r²SCAN predicts that a (010)-oriented surface of monoclinic Mg2C3 (C2/m) has an ionization potential (IP) of 4.2 eV.
r²SCAN gives orthorhombic PtInGe (Cmce) a net magnetization of 0.0 μB per atom.
r²SCAN gives trigonal Mg7Ag2 (P-3m1) a formation energy from the elements of -0.1 eV/atom.
r²SCAN predicts that chalcopyrite-type ZnGeP2 has a calculated Kane energy at the minimum direct band gap of 0.00 eV.
r²SCAN predicts that a (11-21)-oriented surface of hexagonal Mn5Ga3 (P6_3/mcm) has a WF of 4.0 eV.
Boltzmann equation in r2SCAN, with Ag's mass set to 27 gives tetragonal Ag2BeSnSe4 (I-4) (temperature: 300, mass of: Ag, mass: 27.0) a wave-like tunneling fraction of the lattice thermal conductivity at 300 K from the Boltzmann transport equation in r2SCAN with the mass of one element altered of 8.44 %, a relative weight of four-phonon processes in the scattering of heat-conducting phonons at 300 K after changing the mass of one atomic species (r2SCAN Boltzmann transport) of 27.4 %, a phonon mean free path at 50% cumulative lattice thermal conductivity at 300 K (BTE, r2SCAN, one element's mass changed) of 17.2 nm, a lattice thermal conductivity along the a axis at 300 K from the Boltzmann transport equation in r2SCAN with the atomic mass of one element changed of 1.57 W m⁻¹ K⁻¹, a r2SCAN lattice thermal conductivity κ_lat in the b direction at 300 K from the Boltzmann transport equation with one element's mass altered of 1.57 W m⁻¹ K⁻¹ and a κph ∥ c (300 K, phonon BTE, DFT-r2SCAN, modified mass for one element) of 1.47 W m⁻¹ K⁻¹.
r²SCAN predicts that Rh2O3(II) has a shear modulus G of 124 GPa and an elastic modulus of 320 GPa.
r2SCAN+rVV10, from the optical spectrum predicts that orthorhombic Co3Ni13 (Amm2) has a Drude plasma frequency of 6.12 eV.
r2SCAN+rVV10 gives a (100)-oriented surface of B20 RuGe (P2_13) a surface formation energy of 2.1 J/m2.
Boltzmann equation in r2SCAN+rVV10, with Ag's mass set to 63.5 predicts that tetragonal AgZn2AlTe4 (I-42m) (temperature: 300, mass of: Ag, mass: 63.5) has a Tr(κph)/3 at T = 300 K from the phonon Boltzmann equation at the r2SCAN level, with one atomic species assigned a different mass of 5.95 W m⁻¹ K⁻¹, a maximum directional κL at 300 K from the r2SCAN phonon Boltzmann transport equation with one element's mass modified of 6.08 W m⁻¹ K⁻¹, a lattice thermal conductivity along the least conductive direction at 300 K (BTE, r2SCAN, one element's atomic mass modified) of 5.69 W m⁻¹ K⁻¹, a r2SCAN-BTE phonon thermal conductivity anisotropy factor (highest/lowest direction) at 300 K after changing the atomic mass of one element of 1.07, a mean phonon thermal conductivity of the isotopically pure crystal at 300 K from the Boltzmann transport equation in r2SCAN, with the mass of one element altered of 6.04 W m⁻¹ K⁻¹ and a mean phonon Γ/ω at 300 K (r2SCAN BTE, atomic mass of one species altered) of 1.37 %.
r2SCAN+rVV10 gives a (10-17)-oriented surface of rhombohedral LaPd3H6 (R3) a surface formation energy of 0.9 J/m2.
r²SCAN gives a (103)-oriented surface of tetragonal PbDy2O2 (I4/mmm) a WF of 3.4 eV.
r²SCAN gives V4SiC2 (Cmcm) an atomic volume of 11 Å³/atom.
r2SCAN+U predicts that orthoferrite SmFeO3 has an atomic volume of 12 Å³/atom. Experimentally, it has a volume of 11.64 Å³/atom (296 K, diffraction).
r²SCAN gives orthorhombic BaSr3O4 (Cmmm) an atomic volume of 18 Å³/atom.
B3LYP gives orthorhombic Cd4TeSe3 (Pmm2) a net magnetization of 0.0 μB per atom.
strained cells' stresses (r2SCAN+rVV10) gives GeTe2 (P21/c) (temperature: 900, bands: hse06, carriers: holes, doping: 19) a longitudinal elastic modulus (AMSET input) of 24 GPa.
r²SCAN predicts that orthorhombic HfCoGe (Pnma) has a formation energy from the elements of -0.6 eV/atom.
r²SCAN predicts that tetragonal CoRu8 (I4/mmm) has a D_calc of 12.00 g/cm3, a ΔE vs. competing phases of 156 meV per atom, an E_coh of 5.97 eV/atom and a density of states at the Fermi level of 0.98 per eV per atom.
r2SCAN+rVV10 predicts that monoclinic Sn4TeS3 (Pm) has a D_calc of 5.42 g/cm3, a ΔE vs. competing phases of 32 meV per atom and an E_coh of 3.63 eV/atom.
r²SCAN gives cubic ScAu2In (Fm-3m) a formation energy from the elements of -0.7 eV/atom.
Boltzmann equation in the hybrid HSE06 gives AgCuZnSiTe4 (I-4) (temperature: 300) an average κL at 300 K (HSE06, BTE) of 2.78 W m⁻¹ K⁻¹, a HSE06-BTE phonon thermal conductivity at 300 K, minimised over all directions of 2.29 W m⁻¹ K⁻¹, a highest-to-lowest directional ratio of lattice thermal conductivity κl at 300 K obtained by solving the BTE with HSE06 of 1.32 and a mean relative phonon linewidth at 300 K (BTE, HSE06) of 1.86 %.
r²SCAN predicts that a (210)-oriented surface of orthorhombic Hf3PtN (Pnma) has a surface formation energy of 2.3 J/m2.
DD-r2SCANH with spin-orbit coupling predicts that orthorhombic Ga2Sn2S5 (Pna2_1) has a calculated E_gap of 2.5 eV. Experiment gives Ga2Sn2S5 (orthorhombic) a band gap of 2.02 eV.
r²SCAN predicts that cubic Hf3Ni3Sb4 (I-43d) has a maximum electromechanical coupling coefficient k_t² of 2.5 %, a piezoelectric charge coefficient d33 along the direction of its maximum of 11.3 pC/N, an e33,max of 1.48 C/m², a largest thin-film transverse piezoelectric coefficient e31,f of 1.54 C/m², a maximum longitudinal piezoelectric voltage coefficient of 27.3 mV m/N and a highest thin-film figure of merit for energy harvesting (e31,f²/ε) of 5.9 GPa.
r2SCAN+DMFT at 600 K with J = 0.55 eV and a fixed double counting, paramagnetic, with an assumed rate for phonons predicts that D019 Fe3Sn (j: 0.55, double counting: fixed, bands: r2scan, kelvin: 600) has a DMFT-calculated dc resistivity in the PM phase at 600 K of 92 μΩ-cm.
r2SCAN, from the optical spectrum predicts that Pu2Cu17 (R-3m) has a Drude plasma frequency of 3.41 eV.
r2SCAN+rVV10 predicts that rhombohedral Li3InGe (R3m) has a D_calc of 4.06 g/cm3, a ΔE vs. competing phases of 63 meV per atom, an E_coh of 2.62 eV/atom and a density of states at the Fermi level of 0.16 per eV per atom.
r²SCAN gives the (100) surface of ZnBe2S3 (Fdd2) a surface formation energy of 0.6 J/m2.
HSE06+D3 gives monoclinic Ag2CdSiSeS3 (Cm) an atomic volume of 22 Å³/atom.
r2SCAN+DMFT at 600 K with no U on the anions gives orthorhombic Ti4BN2 (Cmcm) a DMFT optical spectral weight below 0.5 eV relative to band theory of 94 %, a DMFT-calculated visible light transmission (VLT) through a 10 nm metal layer of 31 %, a DMFT solar absorptance of a flat surface of 45.6 %, a DMFT-calculated linear absorption coefficient for 5000 nm light of 25.3 per μm, a 5000 nm optical reflectivity within DMFT of 84 % and a PM-phase bandgap Eg in the DMFT calculation of optical spectra of 0.0 eV.
HSE predicts that cubic La4Si3 (I-43d) has a D_calc of 5.23 g/cm3 and a ΔE vs. competing phases of -5 meV per atom.